{"formula": "TiPb₂SiO₆", "sg": "P4/mmm, tetragonal", "case": "at 7.5 GPa", "xc": "PBE", "volume [Å³ per atom]": 11}
{"formula": "Mg2SeTe", "sg": "R3m", "xc": "PET-OMat-S (machine-learned potential)", "volume [Å³ per atom]": 31}
{"formula": "BiCuCl₄", "sg": "C2/m, monoclinic", "xc": "LDA", "volume [Å³ per atom]": 23}
{"formula": "Ruddlesden-Popper HfSr₂O₄", "case": "-0.8% biaxial strain in the (100) plane", "xc": "MACE-MPA-0 (machine-learned potential)", "volume [Å³ per atom]": 15}
{"formula": "Th2Ag", "sg": "I4/mcm", "measured": "volume = 28.06 Å³/atom (diffraction)", "xc": "r²SCAN", "volume [Å³ per atom]": 28}
{"formula": "Al3GaO6", "sg": "R32", "xc": "PBEsol", "volume [Å³ per atom]": 9}
{"formula": "Cu", "sg": "Fm-3m", "case": "-0.8% uniaxial strain along [110]", "measured": "unstrained Cu (Fm-3m): volume = 11.81 Å³/atom (diffraction)", "xc": "GFN1-xTB (tight binding)", "volume [Å³ per atom]": 14}
{"formula": "In₅GaN₆", "sg": "P3m1, trigonal", "xc": "PBEsol", "volume [Å³ per atom]": 15}